ordered Ge<sub>0.875</sub>Si<sub>0.125</sub> in Pmm2, -3% biaxial strain in the (100) plane | GFN1-xTB (tight binding) | energy relative to the unstrained cell: 16.73 meV/atom | mean in-plane stress, positive in tension: -3.636 GPa
EuPt2Bi2 in P4/nmm | PBE+U | energy of formation: -0.5 eV per atom
Pt (platinum) | optB86b-vdW | density of states within about 0.2 eV of the Fermi level: 1.855 states/eV per atom | mean Fermi velocity: 4.185 10⁵ m/s | shear modulus (Hill average): 60.79 GPa | Young's modulus (Hill average): 169.6 GPa | elastic constant C11: 331.0 GPa | elastic constant C12: 236.9 GPa [experiment: shear modulus = 63.7 GPa (single crystal, 300 K, inelastic X-ray scattering), Young's modulus = 170 GPa (fcc), C11 = 346.7 GPa (fcc, 298 K), C12 = 250.7 GPa (fcc, 298 K)]
CuInSSe in Cc | PBEsol | mean distance from the In site to its 4 nearest neighbours: 2.550 Å
AsI<sub>3</sub> (arsenic triiodide) in R-3, -1% uniaxial strain along [1-100] | r2SCAN+D3(BJ) | calculated band gap: 2.4 eV [experiment: unstrained AsI3 (R-3): band gap = 2.54 eV (single crystal, linear extrapolation to 0 K)]
BiSbS3, sheet, -0.75% uniaxial strain in its plane, at right angles to a shortest lattice vector | PBEsol | mean distance to the nearest neighbour: 2.719 Å | height between the outermost atoms: 6.554 Å | shortest distance from Bi to its first shell of neighbours: 2.706 Å | longest distance from Bi to its first shell of neighbours: 2.945 Å | transverse strain in the plane: 0.216 %
GaAlO<sub>3</sub> in R3m | RPBE | hole mass (harmonic mean over directions): 0.795 m_e
HfTaC2 in P4/mmm | PET-OMat-S (machine-learned potential) | bulk modulus: 271 GPa
Ga<sub>3</sub>PAs<sub>2</sub> in P3m1 | LDA | mean electron mass: 0.03 electron masses
Cs<sub>2</sub>VF<sub>5</sub> in Cmcm | PBE+U | volume: 22 Å³ per atom
ZnPbAl in P4mm | SevenNet-0 (machine-learned potential) | volume: 23 Å³ per atom
ordered Ta<sub>1.5</sub>Nb<sub>0.5</sub>S<sub>5</sub> in P4mm | PBE | volume: 34 Å³ per atom
NaNbO3 in Pm-3m, on the lattice of NaWO3 | LDA | calculated smallest direct gap: 2.473 eV [experiment: unstrained NaNbO3 (Pbcm): smallest direct gap = 4.45 eV (295 K, spectroscopic ellipsometry)]
ordered Sc<sub>0.75</sub>In<sub>0.25</sub>N in R-3m, -1.5% uniaxial strain along [0001] | PBEsol | mean transverse strain: 0.307 %
ordered Sc<sub>0.75</sub>Al<sub>0.25</sub>N in Pmmm, +0.75% biaxial strain in the (100) plane | MACE-MPA-0 (machine-learned potential) | volume: 11 Å³ per atom
Ta<sub>4</sub>NiAl<sub>11</sub> in C222, +2% biaxial strain in the (001) plane, other dimensions held | SevenNet-0 (machine-learned potential) | energy relative to the unstrained cell: 11.46 meV/atom | mean in-plane stress, positive in tension: 5.567 GPa